Calculated properties

According to r2SCAN+rVV10, NiAs-type FeS has a volume of 14.8 Å³ per atom. In experiments on it, the volume is 14.47 Å³/atom (diffraction). At the r²SCAN level, SrTh₂H₆ (P3̄m1) shows a shear modulus of 25 GPa and an elastic modulus (E) of 67 GPa. According to r²SCAN, Ni₃Bi₂S₂ (C2/m) has a formation energy per atom of -0.32 eV/atom. According to r2SCAN+rVV10, the (100) face of BiTaCl₈ (C2/c) has an ionization energy of 7.89 eV. According to r2SCAN+rVV10, Hg₂Sn (Fm3̄m) has a mass density of 10.49 g/cm^3, a decomposition energy (negative if stable) of 125 meV per atom, a cohesion energy of 1.53 eV/atom and a density of states at the Fermi level of 0.36 per eV per atom. At the r²SCAN level, Ag₂PdAl (P2₁) shows a volume of 15.9 Å³ per atom. At the r2SCAN+U level, GaV₂O₄ (I4₁/amd) shows a maximum on-site magnetic moment of 1.84 μB, a saturation magnetic polarisation Js of 0.00 T and an energy by which FM order is favored over the best competing order of -155 meV per magnetic atom. According to r2SCAN+rVV10, BiSc₂O₅ (Immm) (remark: the magnetic order is undecided) has a maximum on-site magnetic moment of 0.18 μB, a saturation magnetic polarisation Js of 0.00 T, an absolute DOS spin polarization at EF of 0.00 % and an energy by which FM order is favored over the best competing order of -3 meV per magnetic atom. At the r2SCAN+rVV10 level, In₅As₁₁O₂₄ (C2) shows a volume of 13.9 Å³ per atom. At the r2SCAN+rVV10 level, Hf2TiN4 (Pnma) shows a mass density of 10.30 g/cm^3, a decomposition energy (negative if stable) of 42 meV per atom and a cohesion energy of 7.20 eV/atom. At the r2SCAN+rVV10 level, FeAlSb (F-43m) shows a mass density of 6.25 g/cm^3. At the r²SCAN level, Nb₂SiO₅ (Fdd2) shows a magnetic moment per atom of 0.00 μ_B/atom.